Task: estimate the HSE06@PBE result for BiNbO4 (No. 31).
Answer: theoretical electronic band gap 4.81 eV
When BiNbO4 (phase not stated) is measured, the band gap is 3.5 eV.

Q: What does r2SCAN meta-GGA give for cubic perovskite BaTiO3 (-2.4% strain applied along the [110] axis)?
A: The theoretical electronic band gap is 2.10 eV.
In the lab, unstrained BaTiO3 (Pm-3m) shows a band gap of 3.41 eV (thermal gap from high-temperature equilibrium conductivity (above 600 C), conductivity minimum vs PO2).

Q: What does LDA+SOC give for GeS (No. 63)?
A: The theoretical electronic band gap is 0.35 eV.
In experiments on GeS (orthorhombic), the band gap is 1.6 eV (indirect).

Task: estimate the PBE0 result for GaS (No. 187) (biaxially strained by +3% in the (0001) plane).
Answer: theoretical electronic band gap 2.39 eV
In the lab, unstrained GaS (phase not stated) shows a band gap of 2.5 eV (indirect, bulk).

Q: What does DFT (PBEsol) give for MgGa2O4 (No. 160)?
A: The theoretical electronic band gap is 2.59 eV.

Q: What does r2SCAN meta-GGA give for BaZnF4 (No. 36)?
A: The theoretical electronic band gap is 5.44 eV.

Q: What does HSE06@PBE give for Ga3AlAs4 (No. 8) (+1.5% strain applied along the [001] axis)?
A: The theoretical electronic band gap is 1.39 eV.
In experiments on Ga0.75Al0.25As (alloy, F-43m), the band gap is 1.81 eV (film, 300 K, direct, reflectivity).

Q: What does DFT (PBEsol) give for Ru3Pt (No. 187) ((0001)-plane biaxial strain: -1.5%, cell clamped out of plane)?
A: The theoretical electronic band gap is 0.00 eV.

Q: What does DFT (PBE) give for GaNbC2 (No. 186) (biaxially strained by +3% in the (11-20) plane)?
A: The theoretical electronic band gap is 0.28 eV.

Q: What does r2SCAN meta-GGA give for ThGa (No. 63) (lattice fixed to that of ThAl)?
A: The theoretical electronic band gap is 0.00 eV.

Task: estimate the DFT (PBE) result for CoNi5Al6 (No. 10) ((001)-plane biaxial strain: -2.4%, cell clamped out of plane).
Answer: theoretical electronic band gap 0.00 eV

Q: What does r2SCAN meta-GGA give for HfSnC2 (No. 156)?
A: The theoretical electronic band gap is 0.91 eV.

Q: What does HSEsol give for In4GaSc3N8 (No. 156)?
A: The theoretical electronic band gap is 1.77 eV.

Task: estimate the HSE06@PBE result for In3AlP4 (No. 6).
Answer: theoretical electronic band gap 1.90 eV
In experiments on In3AlP4 (alloy, P63mc), the band gap is 2.05 eV (nanostructure, 300 K, cathodoluminescence).

Q: What does SCAN give for C15 ZrCo2?
A: The theoretical electronic band gap is 0.00 eV.

Q: What does DFT (PBE) give for Mn3Ga (No. 6) ((001)-plane biaxial strain: +1.5%, cell clamped out of plane)?
A: The theoretical electronic band gap is 0.00 eV.
Experiment gives unstrained Mn3Ga (tetragonal DO22, I4/mmm) a band gap of 0 eV (a metal, no gap).

Task: estimate the GW (G0W0@PBE) result for w-BN (No. 186).
Answer: theoretical electronic band gap 6.69 eV
As measured, BN (h-BN, P63/mmc) has a band gap of 5.97 eV (approximate).

Q: What does DFT (PBEsol) give for In3AlB2N6 (No. 8) (under 2.5 GPa)?
A: The theoretical electronic band gap is 0.67 eV.

Q: What does optB86b-vdW give for SrZrNi4P4 (No. 12) (biaxially strained by -1.5% in the (100) plane)?
A: The theoretical electronic band gap is 0.00 eV.

Q: What does PBE0@PBE give for Mo2SSe2Te (P3m1) (+1.5% biaxial strain in the (0001) plane, other dimensions held)?
A: The theoretical electronic band gap is 1.51 eV.

Q: What does HSEsol give for LaBiAl2O6 (P42/mcm)?
A: The theoretical electronic band gap is 3.88 eV.

Q: What does GFN1-xTB (tight binding) give for HfTi3O8 (No. 115)?
A: The theoretical electronic band gap is 1.51 eV.

Q: What does DFT (PBEsol) give for MnCo7 (No. 123) (biaxially strained by -2.4% in the (001) plane)?
A: The theoretical electronic band gap is 0.00 eV.

Q: What does PBE+D3(BJ) give for Sb2Cl3Br3 (Pm) (on the lattice of Ru2Cl3Br3)?
A: The theoretical electronic band gap is 0.53 eV.